First-principles data

Compound	Space group	Case	experiment	Method	Remark	Result
Y2MnFeO6	P-6m2	external pressure of 16 GPa	-	GGA-PBEsol	not the ground state	mean atomic volume 11 Å3/atom
SnSi3O8	C2	-	-	GGA-PBE	-	ΔEf -2.2 eV per atom
Pb3GeSe4	P4/mmm	-	-	DFT-LDA	doubtful: the gap is so narrow that the bands may be crossed or inverted	theoretical direct band gap 0.086 eV
Ba2Ti2Co2As4O	I4/mmm	under biaxial strain of -1.2% in the (001) plane	-	GGA-PBE	-	a-axis lattice constant 3.990 angstrom; lattice constant c 27.41 angstrom; theoretical density 6.120 g/cm³; average nearest-neighbor distance 2.497 angstrom; smallest first-neighbour distance of titanium 1.995 angstrom; d_max from Ti to its first coordination shell 1.995 angstrom
Co3Pt2Pd2	I4/mmm	-	-	PET-OMat-S (machine-learned potential)	-	compression modulus 192 GPa
In5AlP6	Pm	-	-	GGA-PBE	-	hole conductivity effective mass (directional harmonic mean) 0.155 m_0
rocksalt TaC	Fm-3m	uniaxially strained by -1.5% along [001]	unstrained TaC (Fm-3m): volume 11.04 Å³/atom (diffraction)	PET-MAD-S 1.6 (machine-learned potential)	-	mean atomic volume 11 Å3/atom
InGa2As2Bi	P3m1	-	-	PET-OMat-S (machine-learned potential)	-	frequency of the lowest Γ-point optical mode (negative values denote imaginary frequencies) 28.55 cm^-1
ScTaCl8	P2	-	-	PW91	-	theoretical direct band gap 2.101 eV
NiV2O6	-	free-standing 2D crystal, biaxial in-plane strain ε = +1.5%	-	GGA-PBEsol	-	hole conductivity effective mass (directional harmonic mean) 2.349 m_0; max. atomic spin moment ms 1.460 μB; E_strain 1.324 meV/atom; mean in-plane stress (σxx + σyy)/2 (negative in compression) 1.100 N/m
ZrTiO4	I-4m2	+1% uniaxial strain along [110], other dimensions held	unstrained ZrTiO4 (alloy, Pbcn): highest zone-centre phonon 799 cm⁻¹ (Raman spectroscopy)	SevenNet-l3i5 (machine-learned potential)	without LO-TO splitting	maximum zone-center phonon frequency (no LO-TO splitting) 623 cm^-1
WMoS3Se	P3m1	-	-	PBE+D3(BJ)	-	compression modulus 62 GPa